{"formula": "intermetallic YCu", "sg": "#63", "xc": "HSE06 hybrid DFT", "polycrystalline transverse sound velocity [km/s]": 1.978, "θ_D from the mean sound velocity [K]": 236.0, "measured": "YCu (Pnma): Debye temperature = 260 K (calorimetric, calorimetry 2-80 K)"}
{"formula": "intermetallic HfCr4Ga3", "sg": "#123", "xc": "r2SCAN meta-GGA", "net spin moment [μ_B/atom]": 1.3}
{"formula": "Co1 Ir2 Ni3 Pd2 Si4", "sg": "#42", "case": "C2 ordering", "xc": "DFT (PBEsol)", "V/N [Å^3/atom]": 12}
{"formula": "lead iron molybdenum oxide (Pb2FeMoO6)", "sg": "#123", "xc": "PET-OMat-S (machine-learned potential)", "remark": "without LO-TO splitting", "maximum zone-center phonon frequency (no LO-TO splitting) [1/cm]": 750}
{"formula": "hafnium tungsten titanium oxide (Hf2WTiO8)", "sg": "#21", "xc": "optPBE-vdW", "average DOS within approximately ±0.4 eV of the Fermi level [states/eV per atom]": 0.457, "spin polarisation in the vicinity of the Fermi level [%]": 53.44, "largest on-site spin moment [Bohr magnetons]": 0.992}
{"formula": "CoPt2Ni6", "sg": "C2/m", "xc": "MS-B86bl", "net spin moment [μ_B/atom]": 0.8}
{"formula": "intermetallic TiPtNi2Al4", "sg": "#160", "xc": "r2SCAN meta-GGA", "average DOS within approximately ±0.2 eV of the Fermi level [states/eV per atom]": 0.618}
{"formula": "ordered YSc0.5Ga0.5N2", "sg": "#25", "xc": "HSE06 hybrid DFT", "formation enthalpy [eV/atom]": -1.4}
{"formula": "magnesium aluminum silicide (Mg2AlSi2)", "sg": "#71", "case": "ε_[010] = -0.8%, uniaxial", "xc": "HSE06 hybrid DFT", "V/N [Å^3/atom]": 18}
{"formula": "Al6 As1 Sb5", "sg": "#8", "xc": "PET-MAD-S 1.6 (machine-learned potential)", "remark": "without LO-TO splitting", "maximum zone-center phonon frequency (no LO-TO splitting) [1/cm]": 334}
{"formula": "strontium zirconium oxide (Sr4Zr3O10)", "sg": "#139", "xc": "r2SCAN meta-GGA", "electron effective mass [m_e]": 0.54}
{"formula": "Al4 As5 Ga2 P1", "sg": "#156", "xc": "DFT (PBEsol)", "bulk modulus B_0 [GPa]": 74}
{"formula": "MgCd8", "sg": "I4/mmm", "xc": "r2SCAN meta-GGA", "calculated bandgap [eV]": 0.0}
{"formula": "palladium silicide", "sg": "#194", "xc": "r2SCAN meta-GGA", "formation enthalpy [eV/atom]": -0.5, "measured": "Pd2Si (P-62m): formation enthalpy = -240.2 kJ/mol"}
{"formula": "intermetallic TaCu2", "sg": "#69", "xc": "DFT-LDA", "average DOS within approximately ±0.4 eV of the Fermi level [states/eV per atom]": 0.746}
{"formula": "intermetallic Sc4LiAg3", "sg": "#123", "xc": "MS-B86bl", "formation enthalpy [eV/atom]": -0.2}
{"formula": "h-boron nitride", "sg": "#194", "case": "ε_[1-100] = -2.4%, uniaxial", "xc": "GFN1-xTB (tight binding)", "energy difference ΔE with respect to the unstrained lattice [meV/atom]": 13.19, "σ_uniaxial (tensile > 0) [GPa]": -19.24}
{"formula": "ordered ReS0.5Se0.5Te", "sg": "#160", "xc": "r²SCAN+rVV10", "formation enthalpy [eV/atom]": 0.0}
{"formula": "intermetallic Ta2Co2Al", "sg": "#127", "case": "under biaxial strain of +1.5% in the (001) plane", "xc": "MS-B86bl", "average in-plane stress (tensile positive) [GPa]": 3.607}
{"formula": "zirconium chromium aluminum carbide (ZrCr2AlC2)", "sg": "#194", "case": "lattice fixed to that of TiCr2AlC2", "xc": "DFT (PBEsol)", "bulk modulus B_0 [GPa]": 280}
{"formula": "intermetallic Ti4WCo", "sg": "#65", "xc": "EAM (force field)", "minimum optical phonon frequency ω_min at the Γ point (imaginary modes negative) [1/cm]": 61.25}
{"formula": "intermetallic VGa4", "sg": "#229", "xc": "r2SCAN meta-GGA", "average DOS within approximately ±0.4 eV of the Fermi level [states/eV per atom]": 0.576, "spin polarisation in the vicinity of the Fermi level [%]": -16.29, "largest on-site spin moment [Bohr magnetons]": 0.672}
{"formula": "tetradymite-type Sb2SeTe2", "case": "under biaxial strain of -2% in the (11-20) plane", "xc": "PET-OMAD-S+D3(BJ) (machine-learned potential)", "energy difference ΔE with respect to the unstrained lattice [meV/atom]": 5.450, "average in-plane stress (tensile positive) [GPa]": -1.691}
{"formula": "fcc argon", "xc": "DFT-LDA", "remark": "doubtful", "hole effective mass (harmonic mean over directions) [m_e]": 2.553}
{"formula": "boron monosulfide", "sg": "#194", "xc": "r²SCAN+rVV10", "average DOS within approximately ±0.2 eV of the Fermi level [states/eV per atom]": 0.171, "average electron speed at the Fermi level [10⁵ m/s]": 11.13, "energy relative to the R-3m phase [meV/atom]": 1406}
{"formula": "Cu3BiSe4", "sg": "P-43m", "xc": "r²SCAN+rVV10", "average DOS within approximately ±0.2 eV of the Fermi level [states/eV per atom]": 0.587}
{"formula": "lead metastannate", "sg": "#12", "case": "under biaxial strain of +0.75% in the (001) plane", "xc": "r²SCAN+rVV10", "maximum first-shell bond length around tin [angstrom]": 2.177, "relative change in the (001) interplanar spacing [%]": -0.542}
{"formula": "scandium iron sulfide (Sc3FeS6)", "sg": "#148", "case": "↑↓↑↓ spin stacking of (0001) planes", "xc": "DFT (PBEsol)", "V/N [Å^3/atom]": 19}
{"formula": "scandium cobalt germanide (Sc2Co2Ge3)", "sg": "#63", "xc": "DFT (PBEsol)", "V/N [Å^3/atom]": 15}
{"formula": "barium lanthanum aluminum sulfide (BaLaAlS4)", "sg": "#11", "xc": "DFT (PBEsol)", "hole effective mass (harmonic mean over directions) [m_e]": 0.586}
{"formula": "Sr2OTe", "sg": "P4/nmm", "xc": "HSE06 hybrid DFT", "calculated bandgap [eV]": 2.8}
{"formula": "C14H12Cl6Si2", "sg": "P-1", "case": "+1.5% biaxial strain in the (001) plane", "xc": "r²SCAN+D3(BJ)", "remark": "doubtful: two programs disagree under rVV10", "electron effective mass [m_e]": 2.43}